First-principles data

Calculations on CoGaF5 in C2/c with r2SCAN+U yield a largest spin moment within a sphere of 2.61 μB. Calculations on Ca3MgMnO6 in R-3c, no. 167 with r2SCAN+U yield a largest spin moment within a sphere of 2.58 μB, a mean spin splitting in the top 1 eV of filled states of 0.011 eV, a mean spin splitting in the bottom 1 eV of empty states of 0.006 eV and a best other order less best altermagnet of 1.4 meV per magnetic atom. With DFT (r2SCAN), we obtain for Ba3RuO6 in C2/m, no. 12 a largest spin moment within a sphere of 1.07 μB. With r2SCAN+rVV10, we obtain for Ba2MnZrSe5 in Cmc21, no. 36 a largest spin moment within a sphere of 4.13 μB and a best other order less best altermagnet of -34 meV per magnetic atom. Calculations on TiCoIrIn in F-43m, no. 216 with DFT (r2SCAN) yield a largest spin moment within a sphere of 1.59 μB. Calculations on Ra3VO5 in I4/mcm with r2SCAN+U yield a largest spin moment within a sphere of 0.72 μB. With DFT (r2SCAN), we obtain for Am5As2O10Cl in C2/m, no. 12 a largest spin moment within a sphere of 5.49 μB. Calculations on LaFeSn2 in P-1, no. 2 with DFT (r2SCAN) yield a largest spin moment within a sphere of 2.59 μB. Calculations on FrCoAmS3 in Cmcm with r2SCAN+rVV10 yield a largest spin moment within a sphere of 5.75 μB and a best other order less best altermagnet of -54 meV per magnetic atom. With DFT (r2SCAN), we obtain for La8Co2Ir in C2/m, no. 12 a largest spin moment within a sphere of 0.37 μB. With DFT (r2SCAN), we obtain for Ca2MnH6 in Fm-3m, no. 225 a largest spin moment within a sphere of 0.77 μB. With DFT (r2SCAN), we obtain for La4Fe3Al16 in P4/mmm, no. 123 a largest spin moment within a sphere of 2.22 μB. With DFT (r2SCAN), we obtain for VPd4Pt3 in Immm, no. 71 a largest spin moment within a sphere of 1.34 μB. With r2SCAN+rVV10, we obtain for NaSr2PuTe4 in P2/m, no. 10 a largest spin moment within a sphere of 4.98 μB. With DFT (r2SCAN), we obtain for TiNi5Al4 in P4/mmm, no. 123 a largest spin moment within a sphere of 0.45 μB. Calculations on SrSc4 in I4/mmm, no. 139 with DFT (r2SCAN) yield a largest spin moment within a sphere of 0.63 μB. With DFT (r2SCAN), we obtain for YFeAl4 in P21/m, no. 11 a largest spin moment within a sphere of 1.86 μB. With DFT (r2SCAN), we obtain for AgCrS2 in R-3m a largest spin moment within a sphere of 2.75 μB. Experiment gives AgCrS2 (R3m) an ordered moment of 2.66 μB (for Cr, 1.5 K, neutron powder diffraction). With DFT (r2SCAN), we obtain for La2CoAgN in P4/mmm, no. 123 a largest spin moment within a sphere of 1.48 μB. With r2SCAN+U, we obtain for Mn(BF4)2 in Pnma, no. 62 a largest spin moment within a sphere of 4.33 μB and a best other order less best altermagnet of -0.2 meV per magnetic atom. Calculations on FePt2Au in R-3m, no. 166 with DFT (r2SCAN) yield a largest spin moment within a sphere of 3.30 μB. With r2SCAN+rVV10, we obtain for RbAgBiBr6 in C2 a largest spin moment within a sphere of 0.32 μB. Calculations on Ni2GaSe2S in Cc, no. 9 with DFT (r2SCAN) yield a largest spin moment within a sphere of 1.05 μB, a mean spin splitting in the top 1 eV of filled states of 0.032 eV, a mean spin splitting in the bottom 1 eV of empty states of 0.029 eV, a largest spin polarisation of a current of 25 % and a best other order less best altermagnet of 3.6 meV per magnetic atom. Calculations on GdCuPb in P63mc, no. 186 with DFT (r2SCAN) yield a largest spin moment within a sphere of 7.12 μB and a best other order less best altermagnet of -19 meV per magnetic atom. With DFT (r2SCAN), we obtain for NiMn10N8 in C2/m, no. 12 a largest spin moment within a sphere of 3.32 μB. With DFT (r2SCAN), we obtain for VMn4Ga in C2/m, no. 12 a largest spin moment within a sphere of 3.63 μB. Calculations on LaMnGe2 in P21/m, no. 11 with DFT (r2SCAN) yield a largest spin moment within a sphere of 3.49 μB. Calculations on MnGa3 in Pnma, no. 62 with DFT (r2SCAN) yield a largest spin moment within a sphere of 2.90 μB, a mean spin splitting in the top 1 eV of filled states of 0.093 eV, a mean spin splitting in the bottom 1 eV of empty states of 0.095 eV, a largest spin polarisation of a current of 11 % and a best other order less best altermagnet of 8.7 meV per magnetic atom. With r2SCAN+U, we obtain for AgCrMo2O8 in P-3m1 a largest spin moment within a sphere of 2.37 μB. With r2SCAN+U, we obtain for Cs2VF4 in I4/mmm a largest spin moment within a sphere of 2.27 μB. With DFT (r2SCAN), we obtain for Ag3HfF9 in Cc, no. 9 a largest spin moment within a sphere of 0.46 μB, a mean spin splitting in the top 1 eV of filled states of 0.014 eV, a mean spin splitting in the bottom 1 eV of empty states of 0.010 eV and a best other order less best altermagnet of 0.3 meV per magnetic atom. Calculations on YNi2PaO6 in P21/c, no. 14 with r2SCAN+U yield a largest spin moment within a sphere of 1.65 μB and a best other order less best altermagnet of -8.3 meV per magnetic atom.